DFT results

LAK gives RuCoNi2Si8 (P2/m, monoclinic) a ΔH_f of -0.21 eV per atom.
PBE+D3(BJ) predicts that Sn4S7Se (P3m1, trigonal) (+4.5% uniaxial deformation along [0001], cell otherwise fixed) has an electron effective mass m* of 0.40 m₀.
PBEsol predicts that CuAu-ordered InGaSb2 has a bulk modulus K of 47 GPa.
PBE+D3(BJ) predicts that Ga4SeS3 (P3m1, trigonal) ((0001) biaxial strain, ε = +0.5%) has a lowest zone-centre optic mode frequency (negative when imaginary) of 19.09 1/cm.
PET-OMat-S (machine-learned potential) gives Li16Nb2N8O (R-3, rhombohedral) ((11-20) biaxial strain, ε = +1.5%) an E_strain of 2.202 meV per atom and an average in-plane normal stress (+ tensile, − compressive) of 2.345 GPa.
PBE predicts that LaPtSb (P-6m2) has an electronic density of states near the Fermi level (within about 0.2 eV) of 0.437 states/eV per atom, a Fermi velocity averaged over the Fermi surface of 3.628 10⁵ m/s, a VRH shear modulus G of 26.47 GPa, a modulus of elasticity (Hill average) of 72.03 GPa, a C11 of 157.2 GPa and a C12 of 125.0 GPa.
r²SCAN+SOC gives an atomically thin sheet of Ti2W2MoS10 (remark: doubtful: it includes the strain energy of another functional's geometry) a ΔH_f of -1.04 eV per atom.
r²SCAN+rVV10 predicts that Ge2OF2 (C2/m) (-1% biaxial strain in the (001) plane) has an E_strain of 0.760 meV per atom and an average in-plane normal stress (+ tensile, − compressive) of -0.356 GPa.
HSE06@PBE gives Zn3Cd4SeTe6 (Cm) a theoretical bandgap of 1.56 eV.
PBE gives ruthenium aluminide (RuAl) (P-6m2, hexagonal) (in the unit cell of RuIr) a theoretical bandgap of 0.00 eV. In the lab, unstrained RuAl (Pm-3m) shows a band gap of 0 eV (metallic, no gap).
PBE predicts that yttrium niobate (YNbO4) (Cmmm, orthorhombic) has a hole effective mass m_h* harmonically averaged over directions of 2.445 m₀.
PBE predicts that a sheet of MoS2 (on the lattice of MoSe2) has an ionization potential of 5.70 eV.